Formula; Space group; System; Method; Remark; Result; measured
In3GaTeSe3; P3m1; at 2 GPa; PBE+D3(BJ); -; "lattice constant a 3.968 Å; lattice constant c 16.32 Å; density 5.812 g/cm³; mean distance to the nearest neighbour 2.624 Å; shortest distance from Te to its first shell of neighbours 2.778 Å; longest distance from Te to its first shell of neighbours 2.778 Å"; -
Cu2S3SeSnZn; P1, No. 1; P1 ordering, 50% unlike pairs; DFT (r2SCAN); -; "lattice constant a 5.479 Å; lattice constant b 5.484 Å; lattice constant c 6.710 Å; density 4.903 g/cm³; mean distance to the nearest neighbour 2.335 Å"; -
HfN5Nb2Ti2; R3m, No. 160; [0001] axis strained uniaxially by +1%; DFT-PBE; -; "lattice constant a 3.081 Å; lattice constant c 38.50 Å; density 8.343 g/cm³; mean distance to the nearest neighbour 2.184 Å; shortest distance from Nb to its first shell of neighbours 2.209 Å; longest distance from Nb to its first shell of neighbours 2.230 Å"; -
ZrFe4Al8; I4/mmm; no spin; DFT-PBEsol; -; "lattice constant a 8.471 Å; lattice constant c 4.927 Å; density 4.982 g/cm³; mean distance to the nearest neighbour 2.523 Å"; ZrFe4Al8 (I4/mmm): a = 8.631, c = 5.015 Å
ErGdGe4Ir2; Immm, No. 71; -; PBE+U; -; "lattice constant a 4.273 Å; lattice constant b 8.945 Å; lattice constant c 16.19 Å"; -
CuCrNI; R3m; at 4 GPa; rev-vdW-DF2; not the ground state; "lattice constant a 3.388 Å; lattice constant c 19.80 Å; density 6.490 g/cm³; mean distance to the nearest neighbour 2.106 Å; shortest distance from Cu to its first shell of neighbours 1.894 Å; longest distance from Cu to its first shell of neighbours 1.894 Å"; -
MoPdTe4; P-3m1, No. 164; at p = 0.5 GPa; rev-vdW-DF2; -; "lattice constant a 3.827 Å; lattice constant c 11.85 Å; density 7.874 g/cm³; mean distance to the nearest neighbour 2.723 Å; shortest distance from Mo to its first shell of neighbours 2.774 Å; longest distance from Mo to its first shell of neighbours 2.774 Å"; -
Cd4ZnS3Se2; R3m; -; DFT (r2SCAN); -; "lattice constant a 4.150 Å; lattice constant c 51.42 Å; density 4.995 g/cm³; mean distance to the nearest neighbour 2.529 Å; shortest distance from Se to its first shell of neighbours 2.446 Å; longest distance from Se to its first shell of neighbours 2.637 Å"; -
HfS8Zr3; P4/mmm, No. 123; at p = 5 GPa; DFT-PBEsol; -; "lattice constant a 4.310 Å; lattice constant c 12.19 Å; density 5.199 g/cm³; mean distance to the nearest neighbour 2.635 Å"; -
CrLi5Na3O6; P63cm, No. 185; -; PBE+U; -; "lattice constant a 5.763 Å; lattice constant c 12.64 Å"; -
InSbSeTe2; R3m, No. 160; [1-100] axis strained uniaxially by +1.5%; PBE+D3(BJ); -; "lattice constant a 4.229 Å; lattice constant c 28.38 Å; density 6.527 g/cm³; mean distance to the nearest neighbour 2.899 Å; shortest distance from In to its first shell of neighbours 2.755 Å; longest distance from In to its first shell of neighbours 3.105 Å"; -
GaSnSr; P63/mmc, No. 194; -; DFT-PBEsol; -; "lattice constant a 4.560 Å; lattice constant c 18.30 Å; density 5.565 g/cm³; mean distance to the nearest neighbour 2.919 Å"; a = 4.552, c = 18.664 Å (diffraction)
BiLi6P; P-6m2, No. 187; +1.5% isotropic strain within the (0001) plane; DFT-PBE; -; "lattice constant a 4.611 Å; lattice constant c 8.059 Å; density 3.151 g/cm³; mean distance to the nearest neighbour 2.580 Å; shortest distance from P to its first shell of neighbours 2.565 Å; longest distance from P to its first shell of neighbours 2.937 Å"; -
As4Ga5Sb; Cm, No. 8; -; DFT-PBEsol; -; "lattice constant a 13.47 Å; lattice constant b 4.073 Å; lattice constant c 9.954 Å; density 5.383 g/cm³; mean distance to the nearest neighbour 2.466 Å; β of the conventional cell 119.6 °"; -
Hg-1223 (Ba2Ca2Cu3HgO8); -; -; DFT-PBEsol; -; "lattice constant a 3.841 Å; lattice constant c 15.96 Å; density 6.163 g/cm³; mean distance to the nearest neighbour 2.102 Å; shortest distance from Ba to its first shell of neighbours 2.719 Å; longest distance from Ba to its first shell of neighbours 2.875 Å"; a = 3.85, c = 15.85 Å
AsOsP; Pmn21, No. 31; at p = 6 GPa; DFT-PBE; -; "lattice constant a 2.956 Å; lattice constant b 5.269 Å; lattice constant c 6.042 Å; density 10.45 g/cm³; mean distance to the nearest neighbour 2.338 Å; shortest distance from Os to its first shell of neighbours 2.326 Å"; -
AlLaO3; I4/mcm, No. 140; -; DFT-PBE; -; "lattice constant a 5.396 Å; lattice constant c 7.684 Å; density 6.349 g/cm³; mean distance to the nearest neighbour 2.045 Å; shortest distance from O to its first shell of neighbours 1.921 Å; longest distance from O to its first shell of neighbours 1.924 Å"; AlLaO3 (rhombohedral perovskite, R-3c): density 6.51 g/cm³
FeMnNi6; P4/mmm, No. 123; +1.2% isotropic strain within the (001) plane; DFT-PBE; -; "lattice constant a 5.087 Å; lattice constant c 3.514 Å; density 8.453 g/cm³; mean distance to the nearest neighbour 2.507 Å; shortest distance from Ni to its first shell of neighbours 2.499 Å; longest distance from Ni to its first shell of neighbours 2.575 Å"; -
body-centered cubic Mo; -; -; DFT-PBEsol; -; "lattice constant a 3.128 Å; density 10.41 g/cm³; mean distance to the nearest neighbour 2.709 Å; shortest distance from Mo to its first shell of neighbours 2.709 Å; longest distance from Mo to its first shell of neighbours 2.709 Å"; a = 3.142 Å (bcc, X-ray diffraction), density 10.22 g/cm³ (at STP)
PtSe4Zr; P2/m, No. 10; -; PBE+D3(BJ); -; "lattice constant a 5.875 Å; lattice constant b 3.753 Å; lattice constant c 6.029 Å; density 7.534 g/cm³; mean distance to the nearest neighbour 2.583 Å; β of the conventional cell 93.05 °"; -
N2O3Zr3; Cmcm, No. 63; [001] axis strained uniaxially by -0.5%; DFT-PBEsol; -; "lattice constant a 4.038 Å; lattice constant b 10.60 Å; lattice constant c 10.52 Å; density 5.158 g/cm³; mean distance to the nearest neighbour 2.097 Å; shortest distance from Zr to its first shell of neighbours 2.076 Å"; -
Ni4Si3Ge; Pm; -1.5% biaxial strain in the (010) plane; DFT-PBE; -; "lattice constant a 5.171 Å; lattice constant b 3.444 Å; lattice constant c 5.607 Å; density 6.513 g/cm³; mean distance to the nearest neighbour 2.297 Å; shortest distance from Si to its first shell of neighbours 2.274 Å"; -
BaO6SrTi2; Pmm2, No. 25; -1% isotropic strain within the (100) plane; DFT-PBEsol; doubtful: the cell's symmetry or starting geometry may have kept it from a lower structure; "lattice constant a 3.959 Å; lattice constant c 3.941 Å; density 5.699 g/cm³; mean distance to the nearest neighbour 2.082 Å; shortest distance from O to its first shell of neighbours 1.883 Å; longest distance from O to its first shell of neighbours 1.988 Å"; -
CrN; I4/mmm, No. 139; -; DFT-PBE; -; "lattice constant a 2.932 Å; lattice constant c 4.119 Å; density 6.189 g/cm³; mean distance to the nearest neighbour 2.060 Å; shortest distance from N to its first shell of neighbours 2.060 Å; longest distance from N to its first shell of neighbours 2.073 Å"; CrN (cubic, Fm-3m): density 6.14 g/cm³ (theoretical)
Co3Mo3Ta2; Amm2, No. 38; at p = 2.5 GPa; DFT-PBE; -; "lattice constant a 4.369 Å; lattice constant b 5.201 Å; lattice constant c 10.13 Å; density 11.92 g/cm³; mean distance to the nearest neighbour 2.575 Å; shortest distance from Co to its first shell of neighbours 2.569 Å"; -
Ag8Se6Sn; Pmn21, No. 31; -; DFT-PBE; -; "lattice constant a 8.100 Å; lattice constant b 7.929 Å; lattice constant c 11.23 Å; density 6.699 g/cm³; mean distance to the nearest neighbour 2.606 Å; shortest distance from Ag to its first shell of neighbours 2.559 Å"; a = 7.917, b = 7.822, c = 11.045 Å (diffraction, on the paper's own axes), density 7.01 g/cm³ (298 K, directly measured density)
Sr2Sn2O5Te; I422; at 2 GPa; DFT (r2SCAN); -; "lattice constant a 5.857 Å; lattice constant c 9.532 Å; density 6.300 g/cm³; mean distance to the nearest neighbour 2.329 Å"; -
CrMo2N3; Cmc21, No. 36; -; DFT-PBEsol; -; "lattice constant a 2.785 Å; lattice constant b 14.52 Å; lattice constant c 5.462 Å; density 8.601 g/cm³; mean distance to the nearest neighbour 2.074 Å; shortest distance from Mo to its first shell of neighbours 2.095 Å"; -
BiNbO8Si2; I-4m2, No. 119; [001] axis strained uniaxially by +1.5%; DFT-PBE; -; "lattice constant a 6.846 Å; lattice constant c 6.100 Å; density 5.647 g/cm³; mean distance to the nearest neighbour 1.750 Å; shortest distance from O to its first shell of neighbours 1.643 Å; longest distance from O to its first shell of neighbours 1.666 Å"; -
GaS; R-3m, No. 166; -; PBE+D3(BJ); -; "lattice constant a 3.601 Å; lattice constant c 23.07 Å; density 3.914 g/cm³; mean distance to the nearest neighbour 2.345 Å; shortest distance from Ga to another atom 2.345 Å"; "a = 3.605, c = 23.45 Å (3-layer polytype, powder X-ray diffraction); GaS (hexagonal (lamellar), P63/mmc): density 3.86 g/cm³"
La3N3O4Ti2; I-4m2, No. 119; -; DFT-PBE; -; "lattice constant a 3.946 Å; lattice constant c 20.78 Å; density 6.346 g/cm³; mean distance to the nearest neighbour 2.156 Å; shortest distance from Ti to its first shell of neighbours 1.930 Å; longest distance from Ti to its first shell of neighbours 1.990 Å"; -
Al2HfO6Pb; Imm2, No. 44; -; DFT-PBE; -; "lattice constant a 5.449 Å; lattice constant b 7.524 Å; lattice constant c 5.286 Å; density 8.209 g/cm³; mean distance to the nearest neighbour 1.980 Å; shortest distance from O to its first shell of neighbours 1.854 Å"; -